{"formula": "Ti4C3N", "sg": "#123", "xc": "vdW-DF-cx", "density of states within about 0.2 eV of the Fermi energy [states/eV per atom]": 0.245}
{"formula": "Cs2GeCl5I", "sg": "I4mm", "xc": "r²SCAN", "lattice constant a [angstrom]": 7.706, "cell parameter along the c axis [angstrom]": 10.10, "ρ [g/cc]": 3.558, "average distance from each atom to its closest neighbor [angstrom]": 2.679}
{"formula": "NaCa2PO", "sg": "#123", "xc": "PBEsol", "lowest optical-branch frequency at the BZ center (negative for an imaginary mode) [cm^-1]": 88.49}
{"formula": "Ti2MoS4Se2", "sg": "#187", "case": "using the W2MoS4Se2 cell parameters", "xc": "HSE06+D3(BJ)", "remark": "without LO-TO splitting", "top zone-centre optical mode [cm^-1]": 482}
{"formula": "SrCaBr2", "sg": "#166", "case": "-1.5% axial strain in the [1-100] direction", "xc": "PET-OMat-S (machine-learned potential)", "V/N [Å^3/atom]": 42}
{"formula": "Rb2CdF2I2", "sg": "I4/mmm", "case": "-1.5% biaxial strain in the (001) plane", "xc": "PBEsol", "remark": "without LO-TO splitting", "top zone-centre optical mode [cm^-1]": 233}
{"formula": "Hg4STe3", "sg": "P3m1", "xc": "WC", "V/N [Å^3/atom]": 33}
{"formula": "Ba3CaFe2O9", "sg": "#164", "xc": "r²SCAN", "enthalpy of formation [eV/atom]": -2.4}
{"formula": "LaZr2Ga2", "sg": "#139", "xc": "MS-PBEl", "enthalpy of formation [eV/atom]": -0.5}
{"formula": "scandium monosilicide", "sg": "#62", "case": "using the TiSi cell parameters", "xc": "rev-vdW-DF2", "density of states within about 0.2 eV of the Fermi energy [states/eV per atom]": 0.542}
{"formula": "FeCo2In2Ga2", "sg": "Fmmm", "xc": "SevenNet-l3i5 (machine-learned potential)", "enthalpy of formation [eV/atom]": 0.0}
{"formula": "AcLuS3", "sg": "#63", "xc": "PBEsol", "enthalpy of formation [eV/atom]": -2.2}
{"formula": "L10 VPt", "xc": "optB86b-vdW", "density of states within about 0.2 eV of the Fermi energy [states/eV per atom]": 0.715, "⟨v_F⟩ [10⁵ m/s]": 4.425}
{"formula": "Pb6S5Se", "sg": "C2/m", "xc": "HSE06", "enthalpy of formation [eV/atom]": -0.6}
{"formula": "Ta2NbSb", "sg": "Ama2", "xc": "PBEsol", "density of states within about 0.2 eV of the Fermi energy [states/eV per atom]": 0.456, "Hill shear modulus [GPa]": 91.33, "E_VRH [GPa]": 237.3, "Poisson's ratio (Hill)": 0.299, "longitudinal acoustic velocity (polycrystalline average) [km/s]": 4.894, "polycrystalline shear wave velocity [km/s]": 2.619}
{"formula": "Rb2NaRhI2Br4", "sg": "#12", "xc": "PBEsol", "direction-averaged optical dielectric constant": 3.911, "n_avg (long-wavelength limit, mean over directions)": 1.978}
{"formula": "1T-vanadium disulfide", "xc": "r²SCAN+D3(BJ)", "V/N [Å^3/atom]": 17}
{"formula": "lithium indium oxide", "sg": "#166", "xc": "PBEsol", "static relative permittivity": 27}
{"formula": "gamma′-tetracobalt nitride", "case": "biaxial ε_∥ = +3%, (111) plane", "xc": "SevenNet-0 (machine-learned potential)", "lowest optical-branch frequency at the BZ center (negative for an imaginary mode) [cm^-1]": 82.87}
{"formula": "Y2ScNa3O6", "sg": "#12", "xc": "vdW-DF2", "computed E_gap [eV]": 4.4}
{"formula": "HfTiRuPtSb2", "sg": "#9", "xc": "PBEsol", "remark": "doubtful", "static relative permittivity": 26}
{"formula": "HfNbCSb", "sg": "#186", "xc": "BEEF-vdW", "computed E_gap [eV]": 0.0}
{"formula": "MnFeIr6Al4", "sg": "#12", "xc": "r²SCAN+rVV10", "remark": "doubtful: it includes the strain energy of another functional's geometry", "energy of mixing ΔE_mix (reference states: MnIr3Al2 and FeIr3Al2, both in space group P-3m1) [meV atom⁻¹]": -11.56}
{"formula": "HfSn2Se6", "sg": "#148", "case": "at 2 GPa", "xc": "r²SCAN+D3(BJ)", "lattice constant a [angstrom]": 6.550, "cell parameter along the c axis [angstrom]": 18.02, "ρ [g/cc]": 6.619, "average distance from each atom to its closest neighbor [angstrom]": 2.685, "mean distance between the selenium site and the 3 closest atoms [angstrom]": 2.690}
{"formula": "Co4CuAgAl2", "sg": "Cmmm", "xc": "HSE06", "magnetization M [Bohr magnetons per atom]": 1.0}
{"formula": "HfGaS", "sg": "#129", "xc": "r²SCAN-L", "remark": "doubtful: it includes the strain energy of another functional's geometry", "enthalpy of formation [eV/atom]": -1.1}
{"formula": "Ti3N", "sg": "#167", "xc": "GFN1-xTB (tight binding)", "remark": "without LO-TO splitting", "top zone-centre optical mode [cm^-1]": 335}
{"formula": "zincblende magnesium telluride", "case": "+2.4% (001) biaxial strain, out-of-plane dimension fixed", "xc": "DD-RSH-CAM", "computed E_gap [eV]": 3.3, "experiment": "unstrained MgTe (F-43m): band gap = 3.6 eV"}
{"formula": "Cd3Hg2Se5", "sg": "#119", "case": "+1% axial strain in the [100] direction", "xc": "PBEsol", "remark": "without LO-TO splitting", "top zone-centre optical mode [cm^-1]": 186}
{"formula": "MgSc2Pt2", "sg": "Immm", "xc": "r²SCAN", "ρ(300 K) [μΩ-cm]": 33}
{"formula": "FeCoNi2", "sg": "#123", "case": "+2% (001) biaxial strain, out-of-plane dimension fixed", "xc": "LDA", "magnetization M [Bohr magnetons per atom]": 1.3}
{"formula": "Ba3SrZn2P2Sb2", "sg": "Pm", "case": "on the lattice of Ba3SrZn2As2Sb2", "xc": "PBEsol", "lowest optical-branch frequency at the BZ center (negative for an imaginary mode) [cm^-1]": 42.96}